Crystal & Symmetry & System & Theory & Result & lab value \\
\hline
Sn4GeSi3 & P3m1 & - & LAK & computed band gap 0.00 eV & - \\
Ag4In3Sn3 & No. 13 & - & DFT-HSE06 & energy of formation 0.07 eV/atom & - \\
germanium diselenide & No. 122 & at 2 GPa & r²SCANh & computed band gap 2.31 eV & GeSe2 (amorphous) at ambient pressure: optical gap 2.2 eV (optical absorption) \\
NaHgN3O6 & No. 146 & - & HSE06+BSE & binding energy of the lowest direct exciton 1.498 eV & - \\
BaSn7P10 & No. 1 & - & DFT-HSE06 & computed band gap 1.55 eV & - \\
TaMoNiAl & F-43m & +1.5% uniaxial strain along [001] & DFT-HSE06 & density of states within about 0.2 eV of the Fermi level 0.058 states/eV per atom & - \\
Na2CdSnSSe3 & No. 8 & - & SCAN0 & computed band gap 2.80 eV & - \\
Cd3Zn2Se3Te2 & No. 8 & - & GW (G0W0 from PBEsol) & computed smallest direct gap 1.147 eV & - \\
Hg5Se4Te & No. 156 & -1.5% uniaxial strain along [0001] & Stillinger-Weber (force field) & volume 29.0 Å³/atom & - \\
titanium diselenide & No. 186 & - & r²SCAN+D3(BJ) & volume 22.2 Å³/atom & TiSe2 (P-3m1): volume 21.80 Å³/atom (diffraction) \\
Ta7Cr6 & No. 166 & - & MACE-MPA-0 (machine-learned potential) & bulk modulus 216 GPa & - \\
AuInS2 & No. 33 & - & mTASK & onset of strong absorption (10 per μm) 3.346 eV; reflectance at 589 nm 18.64 %; refractive index at 589 nm 2.520; extinction coefficient at 589 nm 0.000; refractive index at 193 nm 2.354; extinction coefficient at 193 nm 1.177 & - \\